Q: What does DFT-r2SCAN give for Ag3 S4 Ta1 [P-43n]?
A: The V/N is 22.3 Å^3/atom.

Q: What does DFT-r2SCAN give for Ge1 O6 Si2 [C2/c]?
A: The V/N is 10.9 Å^3/atom.

Q: What does DFT-r2SCAN give for Ge2 Nb1 [Pnma]?
A: The V/N is 17.0 Å^3/atom.

Task: estimate the DFT-r2SCAN result for Ti6Si8TeS [Imm2].
Answer: V/N 15.6 Å^3/atom

Task: estimate the DFT-r2SCAN result for Ba3 Si4 Te1 [Pnma].
Answer: V/N 34.4 Å^3/atom

Task: estimate the r2SCANh result for Sr2GeAs2 [Pmc21].
Answer: V/N 28.5 Å^3/atom

Q: What does r2SCAN+rVV10 give for Pt1 Rb2 Sn3 [P-62m]?
A: The V/N is 36.1 Å^3/atom.

Task: estimate the r2SCAN+rVV10 result for Hg23 Mg8 Rh1 Se32 [P-42m].
Answer: V/N 28.0 Å^3/atom

Q: What does r2SCAN+rVV10 give for GdIn13Se21 [P3]?
A: The V/N is 26.4 Å^3/atom.

Q: What does DFT-r2SCAN give for K1 N9 O2 Ti10 [R-3m]?
A: The V/N is 9.9 Å^3/atom.

Q: What does DFT-r2SCAN give for Mo2 Pd1 [C2/m]?
A: The V/N is 15.4 Å^3/atom.

Task: estimate the r2SCAN+rVV10 result for ScTe2 [Pa-3].
Answer: V/N 29.6 Å^3/atom

Q: What does DFT-r2SCAN give for N14 Sc8 Ti7 [R-3m]?
A: The V/N is 10.7 Å^3/atom.

Q: What does r2SCAN+U give for KLiMnAs2O6 [P21]?
A: The V/N is 16.1 Å^3/atom.

Task: estimate the optB86b-vdW result for As1 Te2 [P-3m1].
Answer: V/N 27.9 Å^3/atom

Task: estimate the r2SCAN+rVV10 result for ordered PtAs0.5P1.5 [R-3].
Answer: V/N 16.1 Å^3/atom

Task: estimate the DFT-r2SCAN result for C1 N3 Th4 [R-3m].
Answer: V/N 17.8 Å^3/atom

Task: estimate the DFT-r2SCAN result for Ca7 F2 H12 [C2/m].
Answer: V/N 13.2 Å^3/atom

Q: What does DFT-r2SCAN give for Ir1 Pd4 Sb5 [C2/c]?
A: The V/N is 20.4 Å^3/atom.

Q: What does DFT-r2SCAN give for C12 Sn2 Ta13 [P-3m1]?
A: The V/N is 12.7 Å^3/atom.

Q: What does r2SCANh give for Br1 Cd2 P1 S2 Zn2 [P2221]?
A: The V/N is 24.1 Å^3/atom.

Task: estimate the DFT-r2SCAN result for La4Rh7Ga6 [Im-3m].
Answer: V/N 18.9 Å^3/atom

Task: estimate the DFT-r2SCAN result for Fe2Ni2S [I4/m].
Answer: V/N 14.0 Å^3/atom

Task: estimate the r2SCAN+U result for orthorhombic WO2 [Pnma].
Answer: V/N 10.9 Å^3/atom
In the lab, WO2 (P21/c) shows a volume of 11.09 Å³/atom (diffraction).